At the rVV10 level, WMo2S2Se4 (Cm) (+2.4% uniaxial strain along [010]) (remark: without LO-TO splitting) shows a highest zone-center phonon of 379 cm-1.

According to DFT (PBEsol), Cd2HgSTe2 (P3m1) (remark: without LO-TO splitting) has a highest zone-center phonon of 258 cm-1.

At the hybrid DFT (HSE06) level, Pd2Cu2Sn (I4mm) (on the lattice of Au2Cu2Sn) (remark: without LO-TO splitting) shows a highest zone-center phonon of 150 cm-1.

According to r²SCAN+D3(BJ)-ATM, ZnCdSSe (Cm) (at 1.5 GPa) (remark: without LO-TO splitting) has a highest zone-center phonon of 313 cm-1.

Measurements on Sb2Te (P-3m1) find a highest zone-centre phonon of 162 cm⁻¹ (film, Raman at room temperature). At the BEEF-vdW level, hexagonal Sb2Te (P-3m1) (+2% biaxial strain in the (0001) plane) (remark: without LO-TO splitting) shows a highest zone-center phonon of 161 cm-1.

According to PET-OMAD-S+D3(BJ) (machine-learned potential), rubidium dichloroiodate (RbICl2) (P6_3/mmc) (remark: without LO-TO splitting) has a highest zone-center phonon of 292 cm-1.

According to DFT (PBEsol), L12 Ni3In (-1.2% uniaxial strain along [001]) (remark: without LO-TO splitting) has a highest zone-center phonon of 260 cm-1.

At the PET-OMat-S (machine-learned potential) level, Heusler ScCo2Sn (at 5 GPa) (remark: without LO-TO splitting) shows a highest zone-center phonon of 273 cm-1.

According to hybrid DFT (HSE06), HfTiCSb (P6_3mc) (remark: without LO-TO splitting) has a highest zone-center phonon of 584 cm-1.

According to DFT (r2SCAN), AgHg2GaSe3S (Cm) (remark: without LO-TO splitting) has a highest zone-center phonon of 316 cm-1.

At the SevenNet-l3i5 (machine-learned potential) level, Pb5S3Te2 (C2/m) (remark: without LO-TO splitting) shows a highest zone-center phonon of 181 cm-1.

At the SOGGA level, AlB2-type zirconium boride (+4.5% shear strain between [11-20] and [1-100]) (remark: without LO-TO splitting) shows a highest zone-center phonon of 853 cm-1.

According to DFT (r2SCAN), Ga3Al2PAs4 (R3m) (-1.6% uniaxial strain along [11-20]) (remark: without LO-TO splitting) has a highest zone-center phonon of 388 cm-1.

At the DFT (PBEsol) level, GeSi3C3Sn (Cm) (remark: without LO-TO splitting) shows a highest zone-center phonon of 725 cm-1.

At the DFT (r2SCAN) level, RuIn3 (P4_2/mnm) (+2.4% shear strain between [001] and [110]) (remark: without LO-TO splitting) shows a highest zone-center phonon of 246 cm-1.

According to rVV10, Ga4Al4TeSe7 (P3m1) (+1% uniaxial strain along [11-20]) (remark: without LO-TO splitting) has a highest zone-center phonon of 433 cm-1.